DFT results

- LaGdO2Se in #156: DFT-PBE magnetic moment per atom 1.40 μB/atom
- BiSbTe3, sheet, -0.75% biaxial strain in its plane: DFT-PBEsol ionization potential 5.10 eV
- Mn3CuZn4 in Im-3m: DFT-PBE magnetic moment per atom 0.00 μB/atom
- ordered Cd0.5Zn0.5MnTe2 in #160, ε_[11-20] = +0.8%, uniaxial: DFT-PBE atomic volume 32.5 Å^3/atom
- ScGe2TaO6 in Amm2: MACE-MPA-0 (machine-learned potential) B0 93 GPa
- PdCo5 in P-6m2, -2.4% biaxial strain in the (11-20) plane: DFT-PBE a-axis lattice constant 2.540 Å, cell parameter along the c axis 12.01 Å, ρ 9.701 g/cm^3, average distance from each atom to its closest neighbor 2.433 Å, distance from palladium to the closest atom in its first coordination shell 2.540 Å, longest Pd bond length in the first coordination shell 2.632 Å
- Te (tellurium) in #152: RPBE atomic volume 38.6 Å^3/atom; vs observed: volume = 33.99 Å³/atom (diffraction)
- ordered Ge0.25Si0.75 in #10, +2.4% isotropic strain within the (001) plane: DFT-r2SCAN calculated bandgap energy 0.34 eV
- La2CoSnO6 in Fm-3m, at 5 GPa: DFT-PBE a-axis lattice constant 7.903 Å, ρ 7.421 g/cm^3, average distance from each atom to its closest neighbor 2.104 Å, distance from cobalt to the closest atom in its first coordination shell 1.917 Å, longest Co bond length in the first coordination shell 1.917 Å, dilatation ΔV/V -5.546 %
- Nb6RhPt in #123: DFT-PBE density of electronic states g(E) within roughly 0.2 eV on either side of the Fermi level 0.976 states/eV per atom
- Ru5Cu3 in #229: DFT-PBEsol atomic volume 12.9 Å^3/atom
- PVC2 in #186: PBE+D3(BJ) calculated bandgap energy 0.00 eV
- ordered Sn0.5Si1.5GeC in #6, (010)-plane biaxial strain: +1.6%, cell clamped out of plane: DFT-PBE density of electronic states g(E) within roughly 0.2 eV on either side of the Fermi level 0.056 states/eV per atom
- ZrTa2Nb2N5 in #160: DFT-PBEsol (remark: doubtful: it includes the strain energy of another functional's geometry) E_form -1.31 eV atom⁻¹
- ordered Zn0.5Cd0.5Te in #115, pressurized to 1.5 GPa: DFT (LDA) atomic volume 28.7 Å^3/atom
- In2AlN3 in #164: DFT-PBE lowest zone-centre optic mode frequency (negative when imaginary) 108.5 1/cm
- Ta2WMo2 in #107, +0.75% isotropic strain within the (001) plane: DFT-PBE density of electronic states g(E) within roughly 0.2 eV on either side of the Fermi level 0.509 states/eV per atom, energy relative to the unstrained structure 2.627 meV per atom, mean biaxial stress (tension positive) 3.336 GPa
- TaNbW5Mo in R3m, -0.8% biaxial strain in the (0001) plane: DFT-r2SCAN energy relative to the unstrained structure 3.015 meV per atom, mean biaxial stress (tension positive) -3.534 GPa
- YIn3 in #221, fixed YTl3 cell: LDA (VWN) density of electronic states g(E) within roughly 0.2 eV on either side of the Fermi level 0.459 states/eV per atom
- ordered HgSe0.5S0.5 in #115: PET-MAD-S 1.6+D3(BJ) (machine-learned potential) G_VRH 12.32 GPa, E_VRH 34.28 GPa, elastic stiffness coefficient c11 75.25 GPa, elastic stiffness coefficient c12 34.81 GPa, elastic stiffness coefficient c13 48.48 GPa, elastic stiffness coefficient c33 59.90 GPa
- SrZnO2 (strontium zinc oxide) in #62: DFT-PBEsol (remark: doubtful: this method may have relaxed the cell to another structure than the given one) E_form -2.39 eV atom⁻¹
- 4H-silicon carbide in #186, -0.8% isotropic strain within the (11-20) plane: DFT-PBEsol (remark: doubtful: the result may have an error that comes from the set-up or the analysis) me* 0.34 m_e; vs observed: unstrained SiC (4H, P63mc): electron mass = 0.36 m_e (300 K)
- WS2 in P63/mmc: GFN1-xTB (tight binding) atomic volume 17.1 Å^3/atom; vs observed: volume = 17.68 Å³/atom (diffraction)
- InGaS3 in #140: MACE-MPA-0 (machine-learned potential) atomic volume 20.5 Å^3/atom
- Ba3WS6 in #225, pressurized to 1.5 GPa: B3LYP calculated lowest direct band-gap energy E_dir 1.187 eV
- ordered Si0.5Ge0.5 in #51, -2.4% uniaxial deformation along [001], cell otherwise fixed: GFN1-xTB (tight binding) energy relative to the unstrained structure 4.843 meV per atom, uniaxial stress σ (positive in tension) -2.832 GPa
- In4PO4Cl in C2/m: DFT-PBE mean first-shell distance at the In site 2.210 Å
- Mg3Zn2O5 in R-3m, -1.5% biaxial strain in the (0001) plane: DFT-PBE me* 0.32 m_e
- Sn2GePb in #156: DFT (LDA) density of electronic states g(E) within roughly 0.2 eV on either side of the Fermi level 0.220 states/eV per atom, average Fermi velocity 4.123 10⁵ m/s
- SiPN3 in #38: DFT (LDA) E_form -1.12 eV atom⁻¹
- Hf2SnO6 in #164: HSE06@PBE calculated bandgap energy 4.16 eV
- SnSSe, freestanding sheet, uniaxially strained in-plane by +0.75%, normal to a shortest lattice vector: DFT-PBE ionization potential 6.13 eV